Q: What does DFT-PBEsol give for Ni substituting for Au (4-fold site) in BaAu2GaAl (space group Cmme) (1 in 12)?
A: The a is 6.527 Å, the lattice parameter b is 6.496 Å, the lattice parameter c is 10.31 Å, the average distance from the dopant site to its 4 nearest neighbors is 2.454 Å and the per-atom volume change ΔV/V0 is -1.219 %.

Q: What does DFT-r2SCAN give for a Hg atom occupying a Cu lattice site (Hg_Cu) in Cu2SnTe3 (space group Imm2) (site fraction 1/10)?
A: The a is 4.439 Å, the lattice parameter b is 13.06 Å, the lattice parameter c is 6.116 Å, the average distance from the dopant site to its 4 nearest neighbors is 2.847 Å and the per-atom volume change ΔV/V0 is 2.949 %.

Task: estimate the DFT-HSE06 result for Pb2MoO5 (space group C2/m).
Answer: a 14.33 Å, lattice parameter b 5.869 Å and lattice parameter c 7.451 Å
Experimentally, it has a = 14.217, b = 5.787, c = 7.329 Å (powder X-ray diffraction, on the paper's own axes).

Q: What does DFT-r2SCAN give for La2Pt6Ga (space group C2/m)?
A: The a is 9.838 Å, the lattice parameter b is 5.694 Å, the lattice parameter c is 6.343 Å, the mass per unit volume is 14.62 g/cm^3, the mean nearest-neighbour distance is 2.648 Å and the ∠(a, c) of the conventional cell is 103.9 °.

Task: estimate the DFT-r2SCAN result for TiSiC2 (space group P3m1).
Answer: a 3.237 Å and lattice parameter c 5.142 Å

Q: What does DFT-r2SCAN give for MgYAuCu (space group F-43m)?
A: The a is 6.770 Å, the mass per unit volume is 8.001 g/cm^3, the mean nearest-neighbour distance is 2.931 Å and the separation of the closest pair of atoms is 2.931 Å.

Q: What does DFT-PBEsol give for Lu substituting for Mn in MnFe2Si (space group Fm-3m) (1 in 8)?
A: The a is 5.569 Å, the average distance from the dopant site to its 8 nearest neighbors is 2.527 Å and the per-atom volume change ΔV/V0 is 2.691 %.

Task: estimate the DFT-r2SCAN result for Zr5Sn3P (space group P6_3/mcm).
Answer: a 8.601 Å and lattice parameter c 5.951 Å

Q: What does DFT-r2SCAN give for InHf5N4 (space group C2/m)?
A: The a is 14.14 Å, the lattice parameter b is 3.199 Å, the lattice parameter c is 6.382 Å, the mass per unit volume is 12.51 g/cm^3, the mean nearest-neighbour distance is 2.240 Å and the ∠(a, c) of the conventional cell is 102.3 °.

Task: estimate the DFT-r2SCAN result for an Au atom occupying a Zn lattice site (Au_Zn) (site 3 of 3) in ScZn3InO6 (space group R3m) (site fraction 1/9).
Answer: a 3.387 Å, lattice parameter c 41.80 Å, average distance from the dopant site to its 4 nearest neighbors 2.287 Å and per-atom volume change ΔV/V0 1.596 %

Q: What does DFT-r2SCAN give for a La atom occupying an Y lattice site (La_Y) in cubic double perovskite Ba2YMoO6 (site fraction 1/4)?
A: The a is 8.454 Å, the average distance from the dopant site to its 6 nearest neighbors is 2.313 Å and the per-atom volume change ΔV/V0 is 2.239 %.

Q: What does DFT-r2SCAN give for a Li atom occupying a Ga lattice site (Li_Ga) (9-fold site) in CaCo2Ga3 (space group Cmcm) (site fraction 1/12)?
A: The a is 9.675 Å, the lattice parameter b is 7.616 Å, the lattice parameter c is 5.194 Å, the average distance from the dopant site to its 9 nearest neighbors is 2.560 Å and the per-atom volume change ΔV/V0 is -0.520 %.

Q: What does DFT-r2SCAN give for a Co atom occupying a Ti lattice site (Co_Ti) in tetragonal strontium titanium oxide (space group I4/mcm) (site fraction 1/8)?
A: The a is 5.512 Å, the lattice parameter c is 7.815 Å, the average distance from the dopant site to its 6 nearest neighbors is 1.951 Å and the per-atom volume change ΔV/V0 is -0.354 %.

Task: estimate the DFT-r2SCAN result for a N atom occupying an O lattice site (N_O) in BaIn2O4 (space group I4_1/amd) (site fraction 1/16).
Answer: a 6.847 Å, lattice parameter c 9.686 Å, average distance from the dopant site to its 4 nearest neighbors 2.302 Å and per-atom volume change ΔV/V0 0.538 %

Q: What does DFT-r2SCAN give for Sc6GeS5 (space group C2/m)?
A: The a is 6.454 Å, the lattice parameter b is 11.17 Å and the lattice parameter c is 6.449 Å.

Q: What does DFT-r2SCAN give for a Ta atom occupying a Ga lattice site (Ta_Ga) in chalcopyrite copper gallium disulfide (space group I-42d) (site fraction 1/8)?
A: The a is 5.328 Å, the lattice parameter c is 10.59 Å and the per-atom volume change ΔV/V0 is 1.128 %.

Q: What does DFT-r2SCAN give for an Al atom occupying a Mo lattice site (Al_Mo) in D019 MoCo3 (16.7% Al-doped)?
A: The a is 5.050 Å, the lattice parameter c is 4.061 Å, the average distance from the dopant site to its 12 nearest neighbors is 2.527 Å and the per-atom volume change ΔV/V0 is -1.136 %.

Q: What does DFT-r2SCAN give for a Sn atom occupying a Fe lattice site (Sn_Fe) in SrAcFeO4 (space group I4mm) (site fraction 1/5)?
A: The a is 3.952 Å, the lattice parameter c is 13.01 Å, the average distance from the dopant site to its 4 nearest neighbors is 2.012 Å and the per-atom volume change ΔV/V0 is 2.531 %.

Q: What does DFT-r2SCAN give for La2SbO2 (space group I4/mmm)?
A: The a is 4.053 Å, the lattice parameter c is 14.06 Å, the mass per unit volume is 6.206 g/cm^3, the mean nearest-neighbour distance is 2.629 Å and the separation of the closest pair of atoms is 2.369 Å.
As measured, it has a = 4.067, c = 13.705 Å (anti-ThCr2Si2 type tetragonal, powder).

Q: What does DFT-r2SCAN give for a Ge atom occupying an Ag lattice site (Ge_Ag) in silver indium diselenide (AgInSe2) (space group R-3m) (site fraction 1/7)?
A: The a is 3.977 Å, the lattice parameter c is 19.79 Å, the average distance from the dopant site to its 6 nearest neighbors is 2.820 Å and the per-atom volume change ΔV/V0 is 0.106 %.

Task: estimate the DFT-r2SCAN result for a Cd atom occupying a Mg lattice site (Cd_Mg) (site 2 of 2) in Mg5Zn3O8 (space group I4/mmm) (site fraction 1/10).
Answer: a 6.042 Å, lattice parameter c 8.541 Å, average distance from the dopant site to its 6 nearest neighbors 2.233 Å and per-atom volume change ΔV/V0 2.979 %

Task: estimate the DFT-r2SCAN result for a C atom occupying a N lattice site (C_N) (next to 1 Ga and 3 In) in In2GaN3 (space group C222_1) (site fraction 1/12).
Answer: a 4.847 Å, lattice parameter b 14.57 Å, lattice parameter c 4.812 Å, average distance from the dopant site to its 4 nearest neighbors 2.127 Å and per-atom volume change ΔV/V0 0.784 %

Q: What does DFT-r2SCAN give for Rb3KNa2Bi2 (space group P3m1)?
A: The a is 5.801 Å and the lattice parameter c is 11.71 Å.

Q: What does DFT-r2SCAN give for Mo substituting for Sn in Cu2ZnSnSe4 (space group I-42m) (1 in 5)?
A: The a is 5.677 Å, the lattice parameter c is 11.36 Å, the average distance from the dopant site to its 4 nearest neighbors is 2.454 Å and the per-atom volume change ΔV/V0 is -0.982 %.

Q: What does DFT-HSE06 give for a P atom occupying an O lattice site (P_O) (next to 1 Ti and 3 Zn) in tetragonal zinc orthotitanate (site fraction 1/16)?
A: The a is 6.133 Å, the lattice parameter c is 8.452 Å, the average distance from the dopant site to its 4 nearest neighbors is 2.341 Å and the per-atom volume change ΔV/V0 is 4.910 %.

Q: What does DFT-HSE06 give for CsRbAg2SSe (space group Pm)?
A: The a is 5.603 Å, the lattice parameter b is 5.222 Å, the lattice parameter c is 15.70 Å, the mass per unit volume is 3.941 g/cm^3, the mean nearest-neighbour distance is 2.746 Å and the average distance from Ag to its 4 nearest neighbors is 2.614 Å.

Task: estimate the DFT-r2SCAN result for Sc5RuAu4 (space group P4/mmm).
Answer: a 3.320 Å, lattice parameter c 17.00 Å, mass per unit volume 9.873 g/cm^3, mean nearest-neighbour distance 2.878 Å and separation of the closest pair of atoms 2.792 Å

Q: What does r2SCAN+rVV10 give for a Sc atom occupying a Se lattice site (Sc_Se) (site 2 of 2) in epsilon-indium monoselenide (site fraction 1/16)?
A: The a is 4.019 Å, the lattice parameter c is 16.45 Å, the average distance from the dopant site to its 3 nearest neighbors is 2.801 Å and the per-atom volume change ΔV/V0 is -2.255 %.

Task: estimate the DFT-r2SCAN result for SrCaAuZn3 (space group Cm).
Answer: a 10.65 Å, lattice parameter b 4.636 Å, lattice parameter c 7.508 Å, mass per unit volume 6.494 g/cm^3, mean nearest-neighbour distance 2.827 Å and average distance from Ca to its 16 nearest neighbors 3.412 Å

Task: estimate the DFT-r2SCAN result for an Au atom occupying a Mg lattice site (Au_Mg) in Ba2MgBi2 (space group C2/c) (site fraction 1/6).
Answer: a 10.37 Å, lattice parameter b 14.65 Å, lattice parameter c 7.207 Å, average distance from the dopant site to its 4 nearest neighbors 2.973 Å and per-atom volume change ΔV/V0 -0.522 %

Q: What does DFT-PBEsol give for Sb substituting for Sn in Pb5Sn2Se7 (space group P-1) (1 in 4)?
A: The a is 6.061 Å, the lattice parameter b is 7.425 Å, the lattice parameter c is 9.578 Å, the average distance from the dopant site to its 6 nearest neighbors is 2.927 Å and the per-atom volume change ΔV/V0 is 0.172 %.

Q: What does DFT-r2SCAN give for a Sn atom occupying an Al lattice site (Sn_Al) in ScIn2AlN4 (space group P3m1) (site fraction 1/4)?
A: The a is 3.474 Å, the lattice parameter c is 11.02 Å, the average distance from the dopant site to its 4 nearest neighbors is 2.182 Å and the per-atom volume change ΔV/V0 is 2.650 %.